At the MACE-MPA-0 (machine-learned potential) level, orthorhombic BaCaCu4O6 (Pmm2) shows a bulk modulus of 69 GPa.
According to rev-vdW-DF2, Ga2O3 (Pnma) (+2.25% uniaxial strain along [100], other dimensions held) has a calculated smallest direct gap of 1.478 eV. As measured, unstrained Ga2O3 (β, C2/m) has a smallest direct gap of 4.9 eV (ARPES).
According to r²SCAN+D3(BJ), cubic Kr (Fm-3m) (under 4 GPa) (remark: doubtful) has a hole mass (harmonic mean over directions) of 1.144 m_e.
According to HSE, rhombohedral CoPd3 (R-3m) (under 10 GPa) has a density of states within about 0.2 eV of the Fermi level of 0.386 states/eV per atom, a spin polarisation near the Fermi level of -36.84 % and a largest spin moment on one atom of 2.311 μB. When CoPd3 (alloy, Fm-3m) at ambient pressure is measured, the ordered moment is 2 μB (for Co, neutron diffuse scattering).
At the HSE level, tetragonal Zr3Fe2Au (P4/mmm) shows a volume of 17.1 Å³/atom.
According to HSE, rhombohedral LaInS2 (R-3m) (under 1 GPa) has a lattice constant a of 4.215 Å, a lattice constant c of 22.13 Å, a density of 4.649 g/cm³, a mean distance to the nearest neighbour of 2.973 Å, a shortest distance from In to its first shell of neighbours of 3.243 Å and a longest distance from In to its first shell of neighbours of 3.243 Å.
At the rSCAN level, MoTe2 (P63mc) (on the lattice of TiTe2) (remark: doubtful: the gap is so narrow that the bands may be crossed or inverted) shows a calculated smallest direct gap of 0.057 eV. When unstrained MoTe2 (P63/mmc) is measured, the smallest direct gap is 1.03 eV (room-temperature photoluminescence).
At the r²SCAN+rVV10 level, monoclinic Sn2H2Cl4 (P21/c) shows a volume of 24.6 Å³/atom.
At the HSE level, Mn5PtPdNi3 (Amm2) shows a density of states within about 0.2 eV of the Fermi level of 0.194 states/eV per atom, a spin polarisation near the Fermi level of 26.25 % and a largest spin moment on one atom of 4.149 μB.
At the GGA-PBEsol level, Ag3Rh3Co6Al4 (Cm) shows a formation energy of -0.14 eV/atom.
According to HSE, α-PbO2-type SnO2 (-2.4% [001] uniaxial strain) has a lattice constant a of 4.786 Å, a lattice constant b of 5.760 Å, a lattice constant c of 5.106 Å, a density of 7.111 g/cm³, a mean distance to the nearest neighbour of 2.027 Å and a shortest distance from Sn to its first shell of neighbours of 2.027 Å. When SnO2 (Pbcn) is measured, a = 4.714, b = 5.727, c = 5.214 Å (powder, X-ray diffraction, on the paper's own axes). When unstrained SnO2 (rutile, P42/mnm) is measured, the density is 6.994 g/cm³.
At the r²SCAN level, Ti2ZnN (P63/mmc) (-1% biaxial strain in the (0001) plane) shows a density of states within about 0.2 eV of the Fermi level of 0.539 states/eV per atom, an energy relative to the unstrained cell of 2.925 meV/atom and a mean in-plane stress, positive in tension of -3.133 GPa.
At the GGA-PBEsol level, SnSi4O9 (C2) (at 3 GPa) shows a calculated band gap of 3.32 eV.
At the evGW0@r²SCAN level, LiAgAlInS4 (I-4) (+0.75% shear strain between [001] and [100]) shows a calculated band gap of 3.42 eV.
At the r²SCAN level, monoclinic Sr2Hg2As3 (C2/m) shows a density of states within about 0.4 eV of the Fermi level of 0.064 states/eV per atom.
According to r²SCAN, tetragonal YTaO4 (P-4m2) (under 7.5 GPa) has a change in volume of -3.571 %.
At the r²SCAN level, tetragonal Ca5Au4Mg (P4/mmm) shows a volume of 25.0 Å³/atom.
According to WC, cubic MgFe3O4 (Pm-3m) (two-up, one-down spin sequence) has a calculated band gap of 0.00 eV.
According to HSE12, tetragonal Ta2Re (I4/mmm) has a calculated band gap of 0.00 eV.
At the GGA-PBEsol level, InPbSb (P63mc) (+3% biaxial strain in the (0001) plane, other dimensions held) shows an energy relative to the unstrained cell of 13.53 meV/atom and a mean in-plane stress, positive in tension of 2.143 GPa.
At the HSE level, tetragonal CsRbSnI6 (P42/mmc) shows a calculated band gap of 0.64 eV.
According to r²SCAN+D3(BJ), Fr2AsOF5 (I4mm) (at 1.5 GPa) has a mean electron effective mass of 0.68 m_e.
According to HSE, PtCu4Ni2 (P-1) has a volume of 12.0 Å³/atom.
According to GGA-PBEsol, hafnon (HfSiO4) has a volume of 10.9 Å³/atom. Experimentally, it has a volume of 10.73 Å³/atom (diffraction).
At the GGA-PBEsol level, beta-Mo2N shows a volume of 11.8 Å³/atom. In the lab, it shows a volume of 11.76 Å³/atom (diffraction).
According to r²SCAN, tetragonal Hf5Zn3 (P4/mmm) has a lattice constant a of 3.228 Å, a lattice constant c of 14.55 Å, a density of 11.92 g/cm³, a mean distance to the nearest neighbour of 2.872 Å, a shortest distance from Zn to its first shell of neighbours of 2.847 Å and a longest distance from Zn to its first shell of neighbours of 3.228 Å.
At the PET-MAD-S 1.6 (machine-learned potential) level, rhombohedral Au2SbSe (R-3m) shows a bulk modulus of 90 GPa.
According to GW (G0W0 from HSE06), Al3B3N3SbP2 (P31m) (+1.5% biaxial strain in the (0001) plane, other dimensions held) has an onset of strong absorption (10 per μm) of 3.656 eV, a reflectance at 589 nm of 22.61 %, a refractive index at 589 nm of 2.813, an extinction coefficient at 589 nm of 0.025, a refractive index at 193 nm of 2.643 and an extinction coefficient at 193 nm of 1.730.
At the r²SCAN+D3(BJ) level, Zn2Al2S2Se3 (P-3m1) shows a formation energy of -0.92 eV/atom.
According to HSE06+D3, triclinic C6H3I2NSe3 (P-1) has a density of 3.296 g/cm³, a mean distance to the nearest neighbour of 1.478 Å, a lattice constant a of 7.314 Å, a lattice constant b of 8.393 Å, a lattice constant c of 10.64 Å and a mean distance from the Se site to its first shell of neighbours of 1.750 Å.
According to HSE, rhombohedral SnAl2C (R-3m) (with the lattice vectors of GaAl2C) has a density of states within about 0.2 eV of the Fermi level of 0.205 states/eV per atom and a mean Fermi velocity of 11.29 10⁵ m/s.
At the rSCAN level, NaTlMnH6 (F-43m) (remark: not the ground state) shows a largest spin moment on one atom of 2.959 μB.